Ba2CaSnSe4 (P2/m) / DFT-HSE06 / theoretical bandgap 2.22 eV
GaAlAsSb (Pmm2), -0.8% equibiaxial strain in (001) / DFT-r2SCAN / average volume per atom 25.7 Å³ per atom
BaMg2S3 (P-3m1) / mBJ / m_e* 0.60 mₑ
In4PAs2Sb (P-42m) / DFT-r2SCAN / elastic stiffness constant C44 35.29 GPa / Poisson's ratio (Voigt–Reuss–Hill average) 0.287 / Vickers hardness (empirical model) 4.070 GPa / longitudinal sound velocity v_l (polycrystalline) 4.096 km/s / v_t (polycrystal) 2.238 km/s / Debye characteristic temperature from elastic data 240.8 K
InSb2Se (P-1) / rVV10 (remark: doubtful: it includes the strain energy of another functional's geometry) / ΔE_f -0.13 eV/atom
Pb2CdSn2S5 (R-3m) / DFT-HSE06 / theoretical bandgap 0.64 eV
MgCd3S3Se (P3m1), +1.2% equibiaxial strain in (0001) / PET-MAD-S 1.6 (machine-learned potential) / strain energy per atom 1.985 meV per atom / average in-plane stress (tensile positive) 1.037 GPa
Ga2S2Te (I4_1md), (110)-plane biaxial strain: +1.5%, cell clamped out of plane / MACE-MPA-0 (machine-learned potential) / strain energy per atom 2.422 meV per atom / average in-plane stress (tensile positive) 0.916 GPa
P2Te3 (C2/m) / rVV10 / ΔE_f 0.15 eV/atom
SbN (C2/m) / PET-OMat-S+D3(BJ) (machine-learned potential) / average volume per atom 30.7 Å³ per atom
CaCuSiGe2 (I4mm) / DFT-PBEsol / electron-phonon resistivity at 300 K 17.4 μΩ-cm
B11 TiAu (P4/nmm) / DFT-r2SCAN / electronic DOS in a window of about ±0.2 eV centered on the Fermi energy 0.492 states/eV per atom / mean magnitude of the group velocity on the Fermi surface 4.229 10⁵ m/s / directionally averaged bare plasma frequency 4.087 eV / bare in-plane plasma frequency ω_p,ab 4.528 eV / bare c-axis plasma frequency ω_p,c 3.016 eV / orientation-averaged ρλ product 13.99 10⁻¹⁶ Ω m²
La3SbBi2 (P-3m1) / DFT-PBEsol / average volume per atom 34.6 Å³ per atom
L10 VPt, +1% uniaxial deformation along [001] / DFT-HSE06 / theoretical bandgap 0.00 eV
zinc-blende aluminium nitride, +1.5% uniaxial deformation along [001] / PBEsol+D3(BJ) / average volume per atom 10.4 Å³ per atom; vs measured: unstrained AlN (P63mc): volume 10.43 Å³/atom (diffraction)
Na3LiSe2 (P-4m2) / DFT-PBEsol / elastic stiffness constant C13 15.88 GPa / elastic stiffness constant C33 49.93 GPa / elastic stiffness constant C44 10.88 GPa / Poisson's ratio (Voigt–Reuss–Hill average) 0.286 / longitudinal sound velocity v_l (polycrystalline) 4.102 km/s / v_t (polycrystal) 2.246 km/s